Simulation summary

PBE run on AlNi6Pd6V3 (space group P-6m2, no. 187) finished: formation energy = -0.25 eV/atom
SevenNet-l3i5 (machine-learned potential) run on BiTl3Se3 (space group R3m, no. 160) finished: formation energy = -0.36 eV/atom
vdW-DF2 run on ordered Ti0.25Zr0.75O2 (space group P2/m, no. 10) (remark: doubtful: it includes the strain energy of another functional's geometry) finished: formation energy = -3.69 eV/atom
r²SCAN run on Al5BAs6 (space group P3m1, no. 156) finished: formation energy = -0.41 eV/atom
PBE+D3 run on ordered ZnS0.5Se0.5 (space group R3m, no. 160) finished: formation energy = -0.78 eV/atom
PBEsol run on Ga2LiAs2 (space group Cmmm, no. 65) (remark: doubtful: it includes the strain energy of another functional's geometry) finished: formation energy = -0.02 eV/atom
LAK run on Zn5Mg3S7Se (space group P3m1, no. 156) (remark: doubtful: it includes the strain energy of another functional's geometry) finished: formation energy = -1.29 eV/atom
r²SCAN run on GaIn2AsSb2 (space group P3m1, no. 156) finished: formation energy = -0.26 eV/atom
rVV10 run on CoTiCl6 (space group R3, no. 146) finished: formation energy = -1.39 eV/atom
PBEsol run on BiNaRb2F6 (space group P4/mmm, no. 123) finished: formation energy = -2.57 eV/atom
PBEsol+D3 run on gamma-Si3N4 (space group Fd-3m, no. 227) (remark: doubtful: it includes the strain energy of another functional's geometry) finished: formation energy = -1.42 eV/atom; vs experimental value: formation enthalpy -776 kJ/mol (powder, oxide melt drop solution calorimetry)
PET-MAD-S 1.6 (machine-learned potential) run on Mo3NbSe2Te6 (space group Imm2, no. 44) (remark: doubtful: it includes the strain energy of another functional's geometry) finished: formation energy = -0.45 eV/atom